Simulation summary

| crystal | symmetry | system | theory | remark | maximum zone-center phonon frequency (no LO-TO splitting) [cm^-1] | measured |
|---|---|---|---|---|---|---|
| HfCo4Pt | F-43m | - | DFT-r2SCAN | without LO-TO splitting | 269 | - |
| SnGe | P-3m1 | at 2 GPa | DFT-PBEsol | without LO-TO splitting | 239 | - |
| BiOsSb | #31 | - | DFT-PBEsol | without LO-TO splitting | 224 | - |
| Ga3Al2AsSb4 | R3m | -2.4% uniaxial strain along [0001], other dimensions held | DFT-r2SCAN | without LO-TO splitting | 345 | - |
| chalcostibite CuSbS2 | - | under uniaxial strain of +3.6% in the [100] direction, other dimensions fixed | DFT-r2SCAN | without LO-TO splitting | 331 | CuSbS2 (chalcostibite, Pnma): highest zone-centre phonon = 335 cm⁻¹ (film, Raman) |
| RbGeO6I | #149 | - | DFT-PBEsol | without LO-TO splitting | 685 | - |
| InBiSb2Se6 | #8 | - | rVV10 | without LO-TO splitting | 189 | - |
| Ir3Cr | #221 | ε_biax = -0.75% in the (110) plane | PET-OMat-S (machine-learned potential) | without LO-TO splitting | 185 | - |